Calculations on KYTe$_2$ in No. 166 with r2SCAN+rVV10 yield an average volume per atom of 35 Å^3/atom.

With r2SCAN+rVV10, we obtain for zircon-type NbBO$_4$ an average volume per atom of 9 Å^3/atom. In experiments on it, the volume is 8.81 Å³/atom (diffraction).